1. In3AlP2Sb2 (Cm): PET-MAD-S 1.6+D3(BJ) (machine-learned potential) lowest optical phonon at the zone centre (negative if imaginary) 37.96 cm⁻¹
2. SrZn₂Sb₂ (P-3m1), ε_[1-100] = -1.2%, uniaxial: DFT (PBEsol) calculated band gap 0.00 eV; vs experiment: unstrained SrZn2Sb2 (P-3m1): band gap 0.27 eV (polycrystal, thermal gap from the Seebeck maximum)
3. Ti2CoGe2 (C2/m), at 15 GPa: HSE06 hybrid DFT (remark: doubtful: the average over energy may be far from the value at the Fermi level itself, and can even change the other way) density of states within about 0.2 eV of the Fermi level 0.388 states/eV per atom
4. WAs (Pnma), lattice parameters set to WP values: HSE06 hybrid DFT calculated band gap 0.00 eV
5. PdNiGe₂ (P2₁/m), 12 GPa: BEEF-vdW calculated band gap 0.00 eV
6. Hf₂RhCu₃Al₂ (P3m1): HSE06 hybrid DFT volume 15.6 Å³/atom
7. CoMn (P3m1): DFT (PBEsol) lattice constant a 2.443 Å, lattice constant c 7.883 Å, density 9.279 g/cm³, mean distance to the nearest neighbour 2.413 Å, shortest distance from Mn to its first shell of neighbours 2.397 Å, longest distance from Mn to its first shell of neighbours 2.443 Å
8. hexagonal BaTiSe₃, ε_[0001] = +2%, uniaxial: vdW-DF-cx density of states within about 0.2 eV of the Fermi level 0.322 states/eV per atom